Mg2SSe (space group P-4m2), +1.5% biaxial strain in the (100) plane, other dimensions held by DFT-PBEsol → calculated smallest direct gap 2.539 eV
high-pressure clinoenstatite (magnesium metasilicate), at 8 GPa by DFT-PBEsol → calculated smallest direct gap 5.004 eV [measured: MgSiO3 (enstatite, Pbca) at ambient pressure: band gap = 8.8 eV (300 K, normal-incidence specular reflectance)]
ZrSnO4 (space group Cmmm), at 4 GPa by DFT (LDA) → calculated smallest direct gap 2.197 eV
CsSrP (space group P4/nmm) by DD-r2SCANH → calculated smallest direct gap 2.547 eV
Sc4La3BiO12 (space group P1), -2% biaxial strain in the (001) plane by DFT-PBEsol → calculated smallest direct gap 3.267 eV
Zr2PtS6 (space group P-3m1), +2% uniaxial strain along [1-100] by rVV10 → calculated smallest direct gap 1.019 eV
Pt3MgO6 (space group Cmmm) by HSEsol → calculated smallest direct gap 1.337 eV
CsGaCdBr6 (space group P312) by DFT-HSE06 → calculated smallest direct gap 3.728 eV
AZTS (space group Pc), +1.5% biaxial strain in the (001) plane, other dimensions held by DFT-HSE06 → calculated smallest direct gap 1.795 eV, energy relative to the unstrained cell 4.048 meV/atom, mean in-plane stress, positive in tension 1.796 GPa
wurtzite-derived Zn2PN3 by DFT-HSE06 → calculated smallest direct gap 4.992 eV
Cs2AgAuTiS4 (space group C222), at 1 GPa by r2SCAN+SOC → calculated smallest direct gap 1.997 eV
BeZnSe2 (space group R3m) by LC-ωPBE → calculated smallest direct gap 8.186 eV
HfRuIrAl (space group F-43m), on the lattice of TiRuIrAl by mTASK → calculated smallest direct gap 0.506 eV
InAl2N3 (space group P-3m1), +1% uniaxial strain along [1-100] by B3LYP → calculated smallest direct gap 4.580 eV
LiAg2Sc3O6 (space group C2/m) by DFT-PBEsol → calculated smallest direct gap 2.724 eV
germanium disulphide (space group Ibam) by r2SCAN0 → calculated smallest direct gap 4.107 eV
RbSbO2 (space group C2/c) by DD-RSH-CAM → calculated smallest direct gap 4.465 eV
SrCaS6 (space group P-4) by DFT-HSE06 → calculated smallest direct gap 2.628 eV
wurtzite boron monophosphide (space group P63mc) by TM → calculated smallest direct gap 2.777 eV [measured: BP (F-43m): smallest direct gap = 4.25 eV (film, photo- and electroreflectance)]
MgHf2O5 (space group Cmcm) by DFT-HSE06 → calculated smallest direct gap 6.450 eV
Na3AsS4 (space group I-43m) by M05-2X → calculated smallest direct gap 5.537 eV
Al2BN2P (space group Imm2) by HSE12s → calculated smallest direct gap 2.308 eV
GaNbO4 (space group Cmcm) by HISS → calculated smallest direct gap 6.362 eV
chalcopyrite AgGaS2 (space group I-42d) by DFT-HSE06 → calculated smallest direct gap 2.249 eV [measured: band gap = 2.64 eV (optical absorption edge)]
MgCdS2 (space group R3m), at 6 GPa by DFT-HSE06 → calculated smallest direct gap 3.224 eV
ScTaN2O (space group Ima2) by DFT-HSE06 → calculated smallest direct gap 2.131 eV
GaAl2As3 (space group I-4m2), at 3 GPa by vdW-DF2 → calculated smallest direct gap 0.850 eV
Cd2SeTe (space group P3m1) by DFT-HSE06 → calculated smallest direct gap 0.992 eV
WMoS3Se (space group P3m1), at 2 GPa by DFT (LDA) → calculated smallest direct gap 1.281 eV
pseudowollastonite-type strontium metasilicate, +3.6% biaxial strain in the (001) plane, other dimensions held by DFT (LDA) → calculated smallest direct gap 4.361 eV
SiF4 (space group I-43m) by DD-r2SCANH → calculated smallest direct gap 16.24 eV
In2Ga5AlN8 (space group P3m1) by HISS+SOC → calculated smallest direct gap 2.054 eV